Simulation summary

crystal & symmetry & experiment & theory & result \\
\hline
BiF$_{2}$KO & P4/nmm, no. 129 & - & r2SCAN & highest vibration at Γ, without the longitudinal shift 576 cm⁻¹; strongest Raman line between 120 and 400 cm⁻¹ 148 cm⁻¹; scattering efficiency of the strongest Raman line between 120 and 400 cm⁻¹ 63.5 10⁻⁹ per cm and steradian; scattering efficiency of all the Raman lines between 120 and 400 cm⁻¹, longitudinal ones aside 185.6 10⁻⁹ per cm and steradian; share of the strongest Raman line between 120 and 400 cm⁻¹ in the spectrum's area 32 % \\
tetragonal S$_{2}$Si & I$\bar{4}$2d, no. 122 & S2Si (bulk chain structure of edge-sharing tetrahedra, Ibam): highest zone-centre phonon = 630 cm⁻¹ (Raman) & r2SCAN+rVV10 & highest vibration at Γ, without the longitudinal shift 550 cm⁻¹; strongest Raman line between 120 and 400 cm⁻¹ 322 cm⁻¹; scattering efficiency of the strongest Raman line between 120 and 400 cm⁻¹ 973.7 10⁻⁹ per cm and steradian; scattering efficiency of all the Raman lines between 120 and 400 cm⁻¹, longitudinal ones aside 1455.8 10⁻⁹ per cm and steradian; share of the strongest Raman line between 120 and 400 cm⁻¹ in the spectrum's area 65 % \\
KC8 & P6/mmm & KC8 (stage-1 graphite intercalation compound, Fddd): highest zone-centre phonon = 1510 cm⁻¹ (300 K, Raman spectroscopy) & r2SCAN & highest vibration at Γ, without the longitudinal shift 1349 cm⁻¹; lowest optical vibration 77 cm⁻¹; root-mean-square frequency of the vibrations 911 cm⁻¹ \\
KO$_{2}$Sb & C2/c, no. 15 & - & r2SCAN & highest vibration at Γ, without the longitudinal shift 613 cm⁻¹; frequency of the strongest infrared line 274 cm⁻¹; share of the strongest infrared line in the strength of all 54 %; strength of the strongest infrared line 1162 km/mol per formula unit; strength per volume of all the infrared lines 28.48 km/mol per Å³ \\
Sn2(BF4)F3 & C2/c & - & r2SCAN & highest vibration at Γ, without the longitudinal shift 1085 cm⁻¹; scattering efficiency of the strongest Raman line between 120 and 400 cm⁻¹ 41.8 10⁻⁹ per cm and steradian; scattering efficiency of all the Raman lines between 120 and 400 cm⁻¹, longitudinal ones aside 101.0 10⁻⁹ per cm and steradian; share of the strongest Raman line between 120 and 400 cm⁻¹ in the spectrum's area 25 % \\
Pd3CdH & Pm-3m & - & r2SCAN & highest vibration at Γ, without the longitudinal shift 340 cm⁻¹; lowest optical vibration 124 cm⁻¹; frequency of H with the other atoms held 333 cm⁻¹ \\
NbFeP & Pnma & - & r2SCAN & highest vibration at Γ, without the longitudinal shift 437 cm⁻¹; lowest optical vibration 144 cm⁻¹; root-mean-square frequency of the vibrations 292 cm⁻¹ \\
BaCO3 & P63mc & BaCO3 (Pnma): highest zone-centre phonon = 1520 cm⁻¹ (unpolarised Raman) & r2SCAN & highest vibration at Γ, without the longitudinal shift 1445 cm⁻¹; strongest Raman line between 120 and 400 cm⁻¹ 143 cm⁻¹; scattering efficiency of the strongest Raman line between 120 and 400 cm⁻¹ 113.3 10⁻⁹ per cm and steradian; scattering efficiency of all the Raman lines between 120 and 400 cm⁻¹, longitudinal ones aside 188.2 10⁻⁹ per cm and steradian; share of the strongest Raman line between 120 and 400 cm⁻¹ in the spectrum's area 46 % \\
MgNi3H & Pm-3m & - & r2SCAN & highest vibration at Γ, without the longitudinal shift 681 cm⁻¹; lowest optical vibration 187 cm⁻¹; frequency of H in step with its own copies 673 cm⁻¹ \\
β-Ge$_{3}$N$_{4}$ & P6$_{3}$/m, no. 176 & Ge3N4 (Fd-3m): highest zone-centre phonon = 854 cm⁻¹ (polycrystal, Raman) & r2SCAN & highest vibration at Γ, without the longitudinal shift 917 cm⁻¹; frequency of the strongest infrared line 761 cm⁻¹; share of the strongest infrared line in the strength of all 54 %; strength of the strongest infrared line 3966 km/mol per formula unit; strength per volume of all the infrared lines 84.43 km/mol per Å³ \\
CrVO4-type O$_{4}$PTl & - & - & r2SCAN+rVV10 & highest vibration at Γ, without the longitudinal shift 1097 cm⁻¹; strongest Raman line between 120 and 400 cm⁻¹ 200 cm⁻¹; scattering efficiency of the strongest Raman line between 120 and 400 cm⁻¹ 497.4 10⁻⁹ per cm and steradian; scattering efficiency of all the Raman lines between 120 and 400 cm⁻¹, longitudinal ones aside 741.0 10⁻⁹ per cm and steradian; share of the strongest Raman line between 120 and 400 cm⁻¹ in the spectrum's area 40 % \\
Au$_{3}$In$_{4}$La & R$\bar{3}$m, no. 166 & - & r2SCAN & highest vibration at Γ, without the longitudinal shift 132 cm⁻¹; lowest optical vibration 22 cm⁻¹; frequency of La in step with its own copies 86 cm⁻¹ \\
InLaMo$_{2}$O$_{8}$ & P4/nnc, no. 126 & - & r2SCAN & highest vibration at Γ, without the longitudinal shift 929 cm⁻¹ \\
Ag$_{2}$Ge$_{2}$Sr & I4/mmm, no. 139 & - & r2SCAN & highest vibration at Γ, without the longitudinal shift 225 cm⁻¹; lowest optical vibration 58 cm⁻¹; frequency of Sr in step with its own copies 106 cm⁻¹ \\
IN$_{9}$Rb$_{4}$ & I4/mmm, no. 139 & - & r2SCAN+rVV10 & highest vibration at Γ, without the longitudinal shift 2126 cm⁻¹; scattering efficiency of the strongest Raman line between 120 and 400 cm⁻¹ 113.6 10⁻⁹ per cm and steradian; scattering efficiency of all the Raman lines between 120 and 400 cm⁻¹, longitudinal ones aside 205.2 10⁻⁹ per cm and steradian; share of the strongest Raman line between 120 and 400 cm⁻¹ in the spectrum's area 11 % \\
cubic elpasolite Br$_{6}$Cs$_{2}$LaLi & - & - & r2SCAN+rVV10 & highest vibration at Γ, without the longitudinal shift 227 cm⁻¹; strongest Raman line between 120 and 400 cm⁻¹ 180 cm⁻¹; scattering efficiency of the strongest Raman line between 120 and 400 cm⁻¹ 75.8 10⁻⁹ per cm and steradian; scattering efficiency of all the Raman lines between 120 and 400 cm⁻¹, longitudinal ones aside 91.2 10⁻⁹ per cm and steradian; share of the strongest Raman line between 120 and 400 cm⁻¹ in the spectrum's area 22 % \\